At the PBE+D3(BJ) level, a sheet of In2Ga2Se3Te [Pm] (2 layers) (remark: doubtful) shows an electron affinity χ of 4.22 eV.

At the r2SCAN level, a slab model of the (0001) surface of Ba$_3$GaN$_3$ (around 8 Å in thickness, indices relative to the ordered structure's axes, outermost Ga exchanged for In) shows an electron affinity χ of 2.19 eV.

According to PBEsol, the (010) surface of VTiO$_4$ [Cmmm] (9.8 Å thick film) has a mean density of states in a window of roughly ±0.2 eV centred on E$_F$ of 0.347 states/eV per atom, a spin polarisation of the electronic states near the Fermi level of 99.14 % and a largest local magnetic moment (spin contribution) of 0.994 μB.

At the PBE level, the (100) surface of NbMo [Cmmm] (9.7 Å thick film) shows an avg. NN distance r$_{NN}$ of 2.704 Å, a height difference between the highest and lowest nuclei in the film of 7.987 Å and a minimum interatomic distance of 2.642 Å.

According to r2SCAN, spinel Fe2MnO4 [Fd-3m] (remark: not the ground state) has a computed energy gap of 0.00 eV. In experiments on Fe2MnO4 (Fd-3m), the optical gap is 1.5 eV (nanostructure, 6 nm, diffuse reflectance).

At the PW91 level, the (110) surface of beta-zinc pyrovanadate (5.0 Å thick film) shows a VBM depth below vacuum of 7.35 eV.

At the HSE06@PBE level, the (0001) surface of beta-Sn3N4 [P63/m] (5.2 Å film) shows a computed lowest direct bandgap of 1.190 eV. In experiments on bulk Sn3N4 (γ, spinel, Fd-3m), the band gap is 1.55 eV.

At the HSE03 level, the (100) surface of La$_4$N$_2$S$_3$ [Pnnm] (13.6 Å thick film) shows a computed lowest direct bandgap of 1.290 eV.